At the LDA level, Cs$_2$SnI$_6$ double perovskite (remark: doubtful) shows an isotropic shear modulus μ (Hill approximation) of 6.08 GPa, a Young's modulus E in the Hill approximation of 16.31 GPa, an elastic modulus C$_{11}$ of 20.16 GPa, an elastic modulus C$_{12}$ of 15.43 GPa, an elastic modulus C$_{44}$ of 11.22 GPa and a ν$_{VRH}$ of 0.340.

According to LDA, Sn substituting for Al in Ga2AlAs2Sb (space group P3m1) (1 in 4) has a ΔE$_{sub}$ of 1.28 eV.

According to EAM (force field), TiTaW$_2$(010) surface (space group Cmm2, No. 35) (t$_{film}$ = 4.5 Å) has a surface energy per unit area of 2.07 J m⁻².

According to PET-OMat-S (machine-learned potential), NiAg$_2$Cu$_3$ (space group C2/m, No. 12) has an atomic volume of 13.6 Å³/atom.

At the r2SCAN level, C49 ZrSi$_2$ shows an a of 3.688 angstrom, a lattice constant b of 14.86 angstrom and a length of lattice vector c of 3.667 angstrom. When it is measured, a = 3.698, b = 14.761, c = 3.665 Å (X-ray powder diffraction, on the paper's own axes).

According to PBE0@PBE, SnSi$_2$Ge$_3$(010) surface (space group Imm2, No. 44) (H-terminated 12.1 Å slab) has an E$_{vac}$ − E$_{CBM}$ of 2.96 eV.

At the PBEsol level, a neutral lanthanum vacancy defect (Vac$_{\mathrm{La}}$) in KZnLaH$_6$ (space group P3m1, No. 156) (supercell size: 54 atoms) shows a mean outward relaxation of the nearest neighbours around the defect of 0.268 angstrom and a largest atomic shift in the host crystal of 0.320 angstrom.

According to vdW-DF-cx, Co$_3$Cu$_2$(001) surface (space group Immm, No. 71) (t$_{film}$ = 19.0 Å) has an electronic DOS in a window of about ±0.2 eV centered on the Fermi energy of 1.052 states/eV per atom, a spin polarization around the Fermi energy of -67.30 % and a largest local spin magnetic moment μ$_{spin}$ of 1.605 μB.

According to PBE, Ta$_3$VZr$_4$C$_4$N$_4$ (space group P3m1, No. 156) (remark: doubtful) has a largest local spin magnetic moment μ$_{spin}$ of 0.012 μB.

At the PBE+D3 level, As2Se3 (space group R-3m) shows an atomic volume of 23.3 Å³/atom. Experiment gives As2Se3 (P21/c) a volume of 25.62 Å³/atom (diffraction).

At the PBE level, ordered Sn$_{0.75}$Ge$_{0.25}$C (space group Pm, No. 6) shows an enthalpy of formation of 0.75 eV/atom.

At the SevenNet-l3i5 (machine-learned potential) level, a neutral tungsten antisite on the silicon site (W$_{\mathrm{Si}}$) (next to 2 Nb, 5 Si and 3 W) in WNbSi$_4$ (space group C2/m, No. 12) (pure-element reservoirs, 36-atom supercell) shows a defect formation enthalpy ΔH$_f$ of 2.06 eV.

At the PBEsol level, the (110) surface of L10 CoNi (space group P4/mmm) (6.9 Å film) shows a total magnetic moment per atom of 1.26 μ_B/atom.

At the PBE level, RhCo(11$\bar{2}$0) surface (space group R$\bar{3}$m, No. 166) (t$_{film}$ = 4.0 Å) shows a work function Φ of 4.34 eV.

According to LDA, a neutral aluminum vacancy defect (Vac$_{\mathrm{Al}}$) (site 2 of 3) in InGa$_2$Al$_3$N$_6$ (space group Pm, No. 6) (supercell size: 24 atoms) (remark: doubtful: the moment doesn't fit the electron count, so bands are partly filled on this k-mesh) has a total spin magnetic moment of the cell of 2.414 μB and a largest local spin magnetic moment μ$_{spin}$ of 0.239 μB.

According to PBE, a scandium-on-zirconium substitution (Sc$_{\mathrm{Zr}}$) in ordered Hf$_{0.5}$Zr$_{0.5}$O$_2$ (space group Pmn2$_1$, No. 31) (1-in-4 replacement) (remark: doubtful: it includes the strain energy of another functional's geometry) has a ΔE$_{sub}$ of 2.43 eV.